First-principles data

- monoclinic Hf2ZrTiSi4 (Pm, no. 6): r²SCAN volume 16.6 A^3/atom
- tetragonal BaPbZn2Sb2F2 (P4mm, no. 99), 1/1 superlattice: vdW-DF-C09 volume 22.1 A^3/atom
- orthorhombic Rh4Co2Al3Pt3 (Cmmm, no. 65), 1/1 superlattice: SevenNet-l3i5 (machine-learned potential) volume 14.1 A^3/atom
- monoclinic Ag4Pb2Se3S3 (Cm, no. 8), 1/1 superlattice: GGA-PBEsol volume 26.1 A^3/atom
- TiPtPdAu (I-4m2): GGA-PBEsol volume 15.2 A^3/atom
- orthorhombic BaCuGe2 (Cmcm, no. 63): GGA-PBEsol volume 21.9 A^3/atom
- Ag2AlGaO4 (P-3m1), 1 + 1 superlattice: GGA-PBEsol volume 11.5 A^3/atom
- tetragonal ZnSnAsP (P-4, no. 81), 2/2 superlattice: GGA-PBEsol volume 23.6 A^3/atom
- hexagonal ZrPt2Ga (P6_3/mmc, no. 194): r²SCAN volume 17.2 A^3/atom
- Ni2Ga2Al (P-3m1): HSE12s volume 13.4 A^3/atom
- Ti2AgAu (P2/m), 4 + 4 superlattice: HISS (remark: doubtful) volume 17.4 A^3/atom
- CaMg2Se3 (P-3m1): SCAN volume 22.1 A^3/atom
- Zr8Rh2FeNi (P422), 1 + 1 superlattice: r²SCAN volume 19.2 A^3/atom
- fluorite-type SrF2: GGA-PBEsol volume 15.9 A^3/atom [lab value: volume 16.26 Å³/atom (diffraction)]
- tetragonal ordered Mg0.5Hg0.5S (I-42d, no. 122): r²SCAN volume 24.2 A^3/atom
- triclinic Ag2AlFeCl6I2 (P1, no. 1), 2/2 superlattice: HSE volume 35.3 A^3/atom